Calculated properties

BaAgSeF in P4/nmm was studied in DFT-HSE06, where its calculated band gap equals 2.24 eV.

Within PBEsol+SOC, Ti<sub>6</sub>Zn<sub>4</sub>AlCd in C2/m is found to have a calculated band gap of 0.00 eV.

CsIrS2 in P-3m1 was studied in RS-DDH, where its calculated band gap equals 2.13 eV.

Within QSGW, hexagonal diamond elemental silicon in P6<sub>3</sub>/mmc (under biaxial strain of +1% in the (11-20) plane) is found to have a calculated band gap of 0.98 eV. Experimentally, unstrained Si (4-layer polytype, P63/mmc) has a band gap of 1.2 eV (optical transmission).

Within DFT-HSE06, GeBi2Te4 in R-3m (at 1.5 GPa) is found to have a calculated band gap of 0.85 eV. When GeBi2Te4 (trigonal, R-3m) at ambient pressure is measured, the band gap is 0.19 eV.

AgPN<sub>2</sub> in I-42d (at a pressure of 4 GPa) was studied in MS0, where its calculated band gap equals 2.25 eV.

VSnS<sub>3</sub>Se in Pm was studied in r2SCAN+D3(BJ)+SOC, where its calculated band gap equals 0.00 eV.

BaAlSb2O8 in P-3m1 was studied in r2SCAN+D4, where its calculated band gap equals 0.00 eV.

Al<sub>4</sub>NP<sub>2</sub>As in Pm was studied in SOGGA11, where its calculated band gap equals 0.00 eV.

PdTeO<sub>4</sub> in C2/c was studied in EV93, where its calculated band gap equals 0.93 eV.

SnSTe in R-3m was studied in HSE06+D3(BJ), where its calculated band gap equals 0.00 eV.

CsYMgSe3 in Cmcm was studied in DFT-HSE06, where its calculated band gap equals 3.38 eV.

Zr<sub>3</sub>SSe<sub>5</sub> in P31m was studied in DFT (LDA), where its calculated band gap equals 0.35 eV.

Within DFT-HSE06, Ti2PtLiIn2 in P-6m2 is found to have a calculated band gap of 0.00 eV.

Within optB88-vdW, NaSrAs in F-43m is found to have a calculated band gap of 1.28 eV.

Within GW (G0W0 from r2SCAN), SrCa<sub>2</sub>SSe<sub>2</sub> in Immm (-3.6% biaxial strain in (001), no Poisson relaxation) is found to have a calculated band gap of 3.41 eV.